{"compound": "NbBr4", "space_group": "C2/m", "system": "+1.5% biaxial strain in the (100) plane", "method": "r2SCAN+D3(BJ)", "computed direct band gap [eV]": 1.064}
{"compound": "GaAl2AsSb2", "space_group": "Cm", "method": "HSE06@PBE", "computed direct band gap [eV]": 1.594}
{"compound": "SrZn2P2", "space_group": "P-3m1", "experiment": "smallest direct gap = 1.89 eV (powder, diffuse reflectance)", "method": "HSE", "computed direct band gap [eV]": 1.813}
{"compound": "α-AlH3", "experiment": "optical gap = 3.72 eV (powder, UV-vis diffuse reflectance absorption edge)", "method": "GW (G₀W₀@PBE)", "computed direct band gap [eV]": 4.395}
{"compound": "YGaAl6N8", "space_group": "C2/m", "method": "HSE06@PBE", "computed direct band gap [eV]": 4.327}
{"compound": "ScTaO4", "space_group": "Cmc21", "system": "(100) biaxial strain, ε = -0.8%", "method": "GGA-PBE", "computed direct band gap [eV]": 3.523}
{"compound": "Pb7SSe3Te3", "space_group": "Cm", "method": "vdW-DF-cx", "computed direct band gap [eV]": 0.591}
{"compound": "B2AlSb3", "space_group": "C2221", "method": "r²SCAN", "computed direct band gap [eV]": 0.520}
{"compound": "HfZrO4", "space_group": "R-3m", "method": "WC", "computed direct band gap [eV]": 3.565}
{"compound": "TiS2", "space_group": "P-3m1", "system": "(0001) biaxial strain, ε = +1%", "method": "r2SCAN+rVV10", "computed direct band gap [eV]": 0.666}
{"compound": "GaScBN3", "space_group": "P3m1", "system": "keeping the GaAlBN3 lattice", "method": "B3LYP", "computed direct band gap [eV]": 4.614}
{"compound": "orthorhombic GeS", "system": "+2% axial strain in the [001] direction", "experiment": "unstrained GeS (Pnma): smallest direct gap = 1.7 eV (single crystal, 20 K, photoreflectance)", "method": "HSE06@PBE", "computed direct band gap [eV]": 1.822}
{"compound": "MgCd2SeTe2", "space_group": "Cm", "method": "HSE06@PBE", "computed direct band gap [eV]": 1.835}
{"compound": "Sc2InGaN4", "space_group": "I4/mmm", "method": "GGA-PBE", "remark": "doubtful: the gap is so narrow that the bands may be crossed or inverted", "computed direct band gap [eV]": 0.563}
{"compound": "B1 RbCl", "system": "(001) plane strained biaxially by +3%, remaining dimensions unchanged", "experiment": "unstrained RbCl (rock salt, Fm-3m): band gap = 8.5 eV (mostly low-temperature values)", "method": "r²SCAN", "computed direct band gap [eV]": 5.444}
{"compound": "La2ScGaO6", "space_group": "Fm-3m", "system": "P = 20 GPa", "method": "vdW-DF-C09", "computed direct band gap [eV]": 3.288}